Calculations on SrSe2Te [No. 113] with HSEsol yield a calculated band gap of 1.73 eV. In the lab, GaAs (F-43m) shows a Young's modulus of 118 GPa. In the lab, GaAs (zincblende, F-43m) shows a shear modulus of 48.8 GPa (isotropic polycrystal average). Calculations on wurtzite GaAs with r2SCAN yield a shear modulus (Hill average) of 46.82 GPa, a Young's modulus (Hill average) of 115.5 GPa, an elastic constant C11 of 140.3 GPa, an elastic constant C12 of 45.27 GPa, an elastic constant C13 of 27.99 GPa and an elastic constant C33 of 166.8 GPa. Experiment gives NbPt2 (Immm) a volume of 15.60 Å³/atom (diffraction). Calculations on NbPt2 [No. 71] with PBEsol yield a volume of 15.5 Å³ per atom. Experimentally, OsN2 (Pnnm) has a = 4.102, b = 4.91, c = 2.714 Å (synchrotron powder XRD at ambient pressure, on the paper's own axes). Calculations on OsN2 [No. 58] with r2SCAN yield a density of 13.34 g/cm³, a mean distance to the nearest neighbour of 1.624 Å, a lattice constant a of 4.115 Å, a lattice constant b of 4.922 Å, a lattice constant c of 2.682 Å and a mean distance from Os to its 6 nearest neighbours of 2.080 Å. Calculations on TiCoB3 [No. 63] with PBEsol yield a formation energy of -0.84 eV per atom. With r2SCAN, we obtain for Sr2CeZrN4 [P2/c] (2 + 2 superlattice) a formation energy of -1.52 eV per atom. Calculations on Sc3Ru2Fe [No. 65] with PBEsol yield a volume of 15.7 Å³ per atom. Calculations on ZrNbC [No. 156] (1 + 1 superlattice) with SCAN+rVV10 yield a formation energy of -0.61 eV per atom.